First-principles data

| compound | space group | system | functional | remark | result | experiment |
|---|---|---|---|---|---|---|
| BaSiN2 | Cmce, no. 64 | at 300 K | r2SCAN | - | lattice thermal conductivity κL in the a direction 10 W/mK; κL along b 3.8 W/mK; κL,c 9.1 W/mK | - |
| TiRuAl2 | F-43m, no. 216 | - | r2SCAN | - | effective LO phonon energy ħω_LO 34 meV | - |
| 1T-PtS2 | - | - | r2SCAN+rVV10 and r2SCAN | - | phonon frequency ω of the mode with the highest Raman intensity 305 cm^-1; percent of the area under the Raman spectrum due to the strongest band 63; Raman efficiency (strongest line) 93000 ×10⁻⁹ per cm per sr; total Raman scattering efficiency 150000 ×10⁻⁹ per cm per sr; average electronic dielectric constant 14.92 | - |
| ZnTi(SO4)3 | R3c | electrons | r2SCAN with spin–orbit coupling | The electrons are so heavy that they may hop rather than move in bands, which the calculation assumes | Seebeck coefficient α for a doping density of 1e+18/cm³ at room temperature -731 μV/K; Seebeck coefficient α for a doping density of 1e+19/cm³ at room temperature -533 μV/K; Seebeck coefficient α for a doping density of 1e+20/cm³ at room temperature -334 μV/K; Seebeck coefficient α for a doping density of 1e+21/cm³ at room temperature -135 μV/K | - |
| RbHB2P2O9 | P2_1/c, no. 14 | - | r2SCAN | - | mean vibrational wavenumber of the Rb sublattice 62 cm^-1; mean vibrational wavenumber of the H sublattice 1420 cm^-1; mean vibrational wavenumber of the B sublattice 835 cm^-1; mean vibrational wavenumber of the P sublattice 657 cm^-1; mean vibrational wavenumber of the O sublattice 566 cm^-1 | - |
| half-Heusler LiGaSi | - | - | r2SCAN | - | effective LO phonon energy ħω_LO 43 meV | - |
| AgCu2RuF8 | P-1, no. 2 | - | r2SCAN | without LO-TO splitting | maximum zone-center phonon frequency (no LO-TO splitting) 518 cm^-1 | - |
| AgCu2TaSe4 | P-42m, no. 111 | - | r2SCAN+rVV10 | - | phonon free energy Fph(50 K) 27 meV atom⁻¹; phonon free energy Fph(100 K) 21 meV atom⁻¹; phonon free energy Fph(200 K) -2 meV atom⁻¹; phonon free energy Fph(298 K) -36 meV atom⁻¹; phonon free energy Fph(600 K) -185 meV atom⁻¹; phonon free energy Fph(1000 K) -441 meV atom⁻¹ | - |
| CrSbO4 | Cmmm | at 300 K | r2SCAN+U | - | lattice thermal conductivity κL in the a direction 46 W/mK; κL along b 35 W/mK; κL,c 75 W/mK | - |
| Rb3CrF7 | P4/mbm, no. 127 | - | r2SCAN+U and HSE06 | - | ε∞ 2.19; ε0 − ε∞ 5.81; refractive index n 1.48; n_max − n_min 0.024; reflectivity below the band gap 0.037; clamped-ion polarisability 12.8 Å³ per formula unit | - |
| Mn3PSe8 | R-3m, no. 166 | - | r2SCAN+rVV10 | - | 298 K rms displacement ⟨u_c²⟩^(1/2) of manganese atoms 0.122 angstrom; root-mean-square displacement of manganese perpendicular to the c axis at 298 K 0.080 angstrom; 298 K rms displacement ⟨u_c²⟩^(1/2) of phosphorus atoms 0.122 angstrom; root-mean-square displacement of phosphorus perpendicular to the c axis at 298 K 0.084 angstrom; 298 K rms displacement ⟨u_c²⟩^(1/2) of selenium atoms 0.117 angstrom; root-mean-square displacement of selenium perpendicular to the c axis at 298 K 0.092 angstrom | - |
| gamma-eucryptite (LiAlSiO4) | Pc | - | r2SCAN | - | refractive index for light polarized at θ = 76° from z and φ = 180° from x 1.563; refractive index for light polarized at θ = 14° from z and φ = 0° from x 1.569; refractive index for light polarized along the b axis 1.573 | LiAlSiO4 (α-eucryptite): refractive index = 1.572 (single crystal, at 589 nm, in the basal plane, native mineral) |
| RbCuHfSe2S | Cmcm | - | r2SCAN | - | RMS atomic displacement (S, a axis, 298 K) 0.093 angstrom; b-axis RMS displacement of S at 298 K 0.106 angstrom; 298 K rms displacement ⟨u_c²⟩^(1/2) of sulfur atoms 0.078 angstrom | - |
| Pd2GeO6 | C2/m | at 300 K | r2SCAN+rVV10 | - | lattice thermal conductivity κL in the a direction 55 W/mK; κL along b 100 W/mK; κL,c 43 W/mK | - |
| La3BO3N2 | Pnma, no. 62 | electrons | HSE06 with spin–orbit coupling | - | maximum power factor per unit relaxation time (PF/τ) at room temperature 3.3 ×10¹⁰ W/(m K² s); maximum power factor per unit relaxation time (PF/τ) at 600 K 9.8 ×10¹⁰ W/(m K² s); maximum power factor per unit relaxation time (PF/τ) at 900 K 16 ×10¹⁰ W/(m K² s) | - |
| ZnIn2SnSb4 | I-42m, no. 121 | at 600 K | r2SCAN+rVV10 | - | 50% thermal conductivity accumulation frequency at 100 nm grain size 41 cm^-1; 90% thermal conductivity accumulation frequency at 100 nm grain size 103 cm^-1 | - |
| RhF3 | R-3c, no. 167 | at 300 K | r2SCAN | - | percentage ratio of third-order to harmonic forces under classical thermal sampling 16; percentage share of four-phonon interactions in the scattering of heat-conducting phonons 10; percent of lattice heat conduction due to interband phonon tunneling 2 | - |
| α-Zr2O(PO4)2 | - | - | r2SCAN | - | atomic volume 13 Å3/atom | Zr2O(PO4)2 (Cmce): volume = 13.06 Å³/atom (diffraction) |
| PbTi2O6 | C2/m | - | r2SCAN | - | RMS atomic displacement (Pb, a axis, 298 K) 0.085 angstrom; b-axis RMS displacement of Pb at 298 K 0.070 angstrom; 298 K rms displacement ⟨u_c²⟩^(1/2) of lead atoms 0.060 angstrom; RMS atomic displacement (Ti, a axis, 298 K) 0.065 angstrom; b-axis RMS displacement of Ti at 298 K 0.060 angstrom; 298 K rms displacement ⟨u_c²⟩^(1/2) of titanium atoms 0.071 angstrom | - |
| WO2(SeO3) | Cc, no. 9 | - | r2SCAN | - | frequency of the most intense IR-active phonon 502 cm^-1; band strength A of the most intense IR absorption 1799 km/mol; total infrared absorption intensity 9898 km/mol; max. polar LO freq. 1043 cm^-1 | - |
| Ca4FeO5 | C2/m, no. 12 | at 300 K | r2SCAN+U | - | median mean free path of heat-carrying phonons 57 nm; median speed of heat-carrying phonons 4.2 km/s; median lifetime of heat-carrying phonons 11 ps | - |
| Y2Cu2O2TeSe | P4mm, no. 99 | electrons | HSE06 with spin–orbit coupling | - | Seebeck coefficient α for a doping density of 1e+18/cm³ at 900 K -542 μV/K; Seebeck coefficient α for a doping density of 1e+19/cm³ at 900 K -349 μV/K; Seebeck coefficient α for a doping density of 1e+20/cm³ at 900 K -192 μV/K; Seebeck coefficient α for a doping density of 1e+21/cm³ at 900 K -130 μV/K | - |
| Ba3As2P | P-62m, no. 189 | - | r2SCAN and r2SCAN+rVV10 | - | static dielectric constant κ 13 | - |
| β-TiBr3 | - | at 300 K | r2SCAN+U+rVV10 | - | median group speed of heat-carrying modes in the direction of best heat conduction 2.5 km/s; median lifetime of the phonons responsible for heat conduction along the easiest heat-flow direction 7.3 ps | - |